Calculated properties

Formula; Space group; System; Functional; Remark; Calculated VBM–CBM gap [eV]; measured
BiCuH4; Cmmm, no. 65; at a pressure of 2 GPa; r2SCAN; -; 0.00; -
10H-SiC; P3m1, no. 156; -; PBE0@PBE; -; 3.58; SiC (hexagonal, P63mc): band gap 3.26 eV
ordered Zr0.4Ti0.6N; I4/mmm, no. 139; +1.5% biaxial strain in (001), no Poisson relaxation; RPBE; -; 0.00; -
FeCoPt; I4mm; -; WC; -; 0.00; -
K6CdTe4; P63mc; -; r²SCAN+D3(BJ); -; 2.06; band gap 2.51 eV (powder, optical)
SnZrS3Se; P3m1, no. 156; -1.2% (0001) biaxial strain; HSE06; -; 0.99; -
rutile MgF2; -; lattice parameters set to CoF2 values; HSE06; -; 9.08; unstrained MgF2 (P42/mnm): band gap 12.4 eV (reflectance)
Mo3W2Nb; C2/m, no. 12; +1.6% biaxial strain in (010), no Poisson relaxation; rev-vdW-DF2; -; 0.00; -
L12 La3In; Pm-3m; -; r2SCAN; -; 0.00; band gap 0 eV (a metal, no gap)
ZrTiS2Se2; Pm; +2.4% biaxial strain in the (100) plane, other dimensions held; PBE+D3(BJ); doubtful: the gap is so narrow that the bands may be crossed or inverted; 0.06; -
InGaN2; P-4m2; +1% biaxial strain in the (001) plane; LDA; -; 0.39; In0.5Ga0.5N (alloy, wurtzite, P63mc): band gap 1.75 eV (film, 295 K, optical absorption)
Re2TiTa; P2/m, no. 10; -1.5% biaxial strain in (001), no Poisson relaxation; LDA; -; 0.00; -